First-principles data

Ba₃SrCr₄(PO₄)₈ (space group C2/m) | r²SCAN+U | formation energy per atom: -2.67 eV/atom
In₂Se₅ (space group C2/m) | the study of doping limits (r²SCAN+rVV10, against HSE06's band edges) | VBM-referenced Fermi energy at the hole-doping limit: 0.69 eV
Fe₃Zn₂ (space group P1̄) | r²SCAN | average formation energy E_f for a vacancy set: 1.36 eV
CeYbSe₃ (space group Cmcm) | r²SCAN+rVV10 | net spin moment: 0.00 μ_B/atom
AsSe₂ (space group C2) | r²SCAN+D4 | calculated density: 4.75 g/cm^3 | energy relative to competing phases: 13 meV atom⁻¹
dihafnium nitride (Hf₂N) (space group P4₂/mnm), (110) surface | PBEsol | surface energy σ: 2.45 J/m^2
KIn₂Bi₃ (space group P4̄2₁m), (112) surface | r²SCAN+rVV10 | surface energy σ: 0.42 J/m^2
disodium cyanamide (Na₂CN₂) (space group C2/m) | r²SCAN+rVV10 | average volume per atom: 12.6 Å3/atom
Bi3Al5O12 (space group Ia-3d), neutral O vacancy, O-rich | r²SCAN | formation energy E_f: 5.68 eV
CsGeSe₃ (space group P1̄) | r²SCAN+rVV10 | net spin moment: 0.00 μ_B/atom
calcium titanate (CaTiO₃) (space group R3c) | HSE06 | calculated electronic band gap: 4.39 eV; vs experiment: CaTiO3 (Pnma): band gap 3.5 eV (powder)
NbZn₃Ga₃ (space group R3̄m) | r²SCAN | incompressibility: 106 GPa
CsCd(NO3)Br2 (space group P63/mmc) | r²SCAN+rVV10 | calculated density: 3.76 g/cm^3 | energy relative to competing phases: 46 meV atom⁻¹ | energy of cohesion: 3.36 eV/atom
TiMn₈Ni₉Al₁₈ (space group C2/m) | r²SCAN | formation energy per atom: -0.49 eV/atom
TlGe₃SbTe₅ (space group R3m) | HSE06 | calculated smallest direct gap: 0.74 eV | calculated electronic band gap Eg with SOC included: 0.27 eV
NiAuIn2 (space group P-3m1) | r²SCAN | calculated density: 10.22 g/cm^3 | energy relative to competing phases: 30 meV atom⁻¹ | DOS at EF: 0.40 per eV per atom
Al2Se2S (space group Cc) | the study of doping limits (r²SCAN+rVV10, against HSE06's band edges) | VBM-referenced Fermi energy at the hole-doping limit: 0.50 eV | n-type dopability limit below the conduction-band minimum (CBM): 0.58 eV
HoNiGe2 (space group Cmcm) | r²SCAN (remark: 4f moments left out) | net spin moment: 0.00 μ_B/atom
Fe₃NiAs₈ (space group P2/m) | r²SCAN (remark: the magnetic order is undecided) | max. atomic moment: 1.57 μB | saturation magnetisation μ_0M_s: 0.00 T | magnitude of the spin polarization at the Fermi level: 49 % | energy advantage of parallel spin alignment over the best alternative arrangement: -3 meV per magnetic atom
Sr3Ga2O6 (space group I4/mmm) | HSE06 | net spin moment: 0.00 μ_B/atom
Na₃ErV₂O₈ (space group P2₁/c) | r²SCAN | r2SCAN-calculated ε_inf: 3.25
Rh6In3Sn2B2 (space group P-62m), (10-10) surface | r²SCAN | non-dissociative H₂O adsorption energy with the r2SCAN functional: -0.38 eV
Ti₅Te (space group C2/m) | r²SCAN | net spin moment: 0.00 μ_B/atom
Pt₉Ag₁₇Si (space group R3m) | r²SCAN | shear elastic modulus: 43 GPa | Young modulus: 117 GPa
HfTa₅C₆ (space group C2/m), Y at infinite dilution | r²SCAN | solution energy of Y relative to its pure element: -0.90 eV | heat of solution of yttrium at its solubility limit: 0.36 eV | Y solute misfit volume ΔV: 4.6 Å^3
Al₂SbP (space group I4̄2d) | r²SCAN+rVV10 | shear elastic modulus: 41 GPa | Young modulus: 103 GPa
NdCu₂Ge₂ (space group I4/mmm), (112) surface | r²SCAN | surface energy σ: 1.29 J/m^2
Zr₅Ge₄ (space group P4₁2₁2), (110) surface | r²SCAN | meta-GGA (r2SCAN) adsorption energy for *H: -1.32 eV
Li2CuO2 (space group Immm), neutral O vacancy | r²SCAN | M_tot(with vacancy) − M_tot(pristine): 2 μB
Rb₄In₂S₅ (space group C2) | HSE06 | calculated electronic band gap: 2.58 eV
ZrSi₂O₆ (space group C2/c) | r²SCAN | formation energy per atom: -3.23 eV/atom
magnesium aluminate spinel | r²SCAN+rVV10 | average volume per atom: 9.4 Å3/atom; vs experiment: volume 9.87 Å³/atom (diffraction)